Simulation summary

Crystal	Symmetry	System	Theory	Remark	Result	measured
tetragonal Cu5ZnO8	I-4m2	Cd replacing Cu (Cd_Cu) (4-fold site), substituted fraction x = 1/10	mBEEF	-	mean density of states in a window of roughly ±0.4 eV centred on EF 0.308 states/eV per atom; spin polarisation of the electronic states near the Fermi level 51.28 %; net magnetic moment of the simulation cell (spin only) 15 μB; maximum site-projected spin moment 0.943 μB	-
trigonal HgZn3Se3Te	P3m1	neutral O interstitial (O_i), calculated in a cell of 32 atoms	r2SCAN meta-GGA	-	largest host-atom relaxation distance 0.285 angstrom	-
Ga	Cmcm	(010) surface, 16.0 Å film	WC	-	computed band gap 0.00 eV	bulk Ga (Cmce): band gap = 0 eV (a metal, no gap)
ordered Hf0.25Zr0.75S2	-	sheet	r2SCAN meta-GGA	-	computed maximum gap around the Fermi energy 1.547 eV; computed HOMO-LUMO gap 1.547 eV	-
monoclinic hafnium triselenide	P21/m	sheet, 3 monolayers	HSE06+D3	-	computed min. direct gap 1.343 eV	-
RuZn2Si	-	(10-10) film, about 10 Å thick (on the ordered crystal's own axes), with Fe for the outermost Ru	DFT-LDA	-	computed band gap 0.00 eV	-
germanium monosulfide	-	sheet	DFT (PBEsol)	doubtful	EA 4.06 eV	-
tetragonal Ir2Ni3Cu3Al8	P4mm	-	optB88-vdW	-	mean density of states in a window of roughly ±0.4 eV centred on EF 0.335 states/eV per atom	-
AgSn4	P4/nbm	(101) surface, 8.8 Å film	DFT (PBEsol)	-	computed band gap 0.00 eV	-
orthorhombic Ge2Si3C3	Amm2	neutral Ge self-interstitial (Ge_i), 32-atom host supercell, chemical potentials taken from the elemental phases	DFT (PBEsol)	-	defect formation enthalpy ΔHf 3.52 eV	-
orthorhombic Ru3CuAl6(0 1 0)	Amm2	8.7 Å thick	r2SCAN meta-GGA	-	electron work function 4.68 eV	-
Sc3P2Bi	P63/mmc	-	optB86b-vdW	-	mean density of states in a window of roughly ±0.4 eV centred on EF 0.396 states/eV per atom	-
tetragonal Ba3Pd4Au4	I-42m	neutral H interstitial (H_i), 33-atom host supercell, chemical potentials taken from the elemental phases	mBEEF	doubtful: it includes the strain energy of another functional's geometry	defect formation enthalpy ΔHf 0.06 eV	-
trigonal AlSiCN(11-20)	P3m1	7.7 Å thick	HSE06 hybrid DFT	-	surface energy 2.65 J/m²	-
L12 TiRh3	-	Sb replacing Rh (Sb_Rh), substituted fraction x = 1/24	LDA (VWN)	-	mean density of states in a window of roughly ±0.4 eV centred on EF 0.802 states/eV per atom	-
Ti2NAs	P63/mmc	-	r2SCAN meta-GGA	-	unit-cell parameter a 3.194 angstrom; length of lattice vector c 11.61 angstrom	-
VPd2NiGe2	P-4m2	(001) surface, 13.3 Å film	HSE06 hybrid DFT	-	magnetization M 0.52 μ_B/atom	-
Fe5Co3	R-3m	Zn substituting for Fe (next to 5 Co and 3 Fe), 1 in 20	PET-OMat-S (machine-learned potential)	-	energy of substitution 0.03 eV	-
orthorhombic CuZnBi	Cmcm	sheet, 2 monolayers	DFT-LDA	doubtful	electron work function 4.16 eV	-
CsCaHCl2	P4/mmm	-	HISS	-	bulk elastic modulus 27 GPa	-
tetragonal Hf3Nb2C3N2(1 1 0)	I4/mmm	9.0 Å thick	r2SCAN+SOC	-	electron work function 2.96 eV	-
trigonal AgAl5	P3m1	-	r2SCAN+D4	-	mean density of states in a window of roughly ±0.4 eV centred on EF 0.343 states/eV per atom	-
CsIn5S8	C2/m	neutral S vacancy (site 3 of 4), 42-atom cell	r2SCAN meta-GGA	-	mean radial shift ⟨Δr⟩ of the defect's first neighbours (negative if inward) -0.060 angstrom; largest host-atom relaxation distance 0.917 angstrom	-
tetragonal Mg2ZnO3	P42/mmc	Hg replacing Zn (Hg_Zn), substituted fraction x = 1/8	HSE06 hybrid DFT	-	computed maximum gap around the Fermi energy 3.401 eV; computed HOMO-LUMO gap 3.401 eV	-
Mo4S2Se3Te3	P1	neutral Se vacancy (site 1 of 3), 24-atom cell, from the pure elements	r2SCAN+rVV10+SOC	doubtful: it includes the strain energy of another functional's geometry	defect formation enthalpy ΔHf 3.16 eV	-
rhombohedral Al2W5	R-3m	-	HSE06 hybrid DFT	-	average volume per atom 15.6 Å3/atom	-
AuAgIn	P4/nmm	(001) surface, 8.7 Å film	r2SCAN meta-GGA	-	mean density of states in a window of roughly ±0.2 eV centred on EF 0.306 states/eV per atom	-
Ti3Sn	Pmmn	-	BEEF-vdW	-	average volume per atom 18.0 Å3/atom	-
rhombohedral Fe3Ga2	R-3m	-	OFR2	-	mean density of states in a window of roughly ±0.2 eV centred on EF 0.604 states/eV per atom; spin polarisation of the electronic states near the Fermi level -34.27 %; maximum site-projected spin moment 2.334 μB	-
orthorhombic Li3ClI2(1 0 0)	Imm2	4.3 Å thick	r2SCAN meta-GGA	-	surface energy 0.14 J/m²	-
alpha-SrGeP2O8	-	neutral vacant P site (Va_P), calculated in a cell of 48 atoms	r2SCAN meta-GGA	-	net magnetic moment of the simulation cell (spin only) 1 μB; maximum site-projected spin moment 0.636 μB	-
SnZnS2	-	Cu substituting for Zn in a sheet, 1 in 8	AM05	-	energy of substitution 1.48 eV	-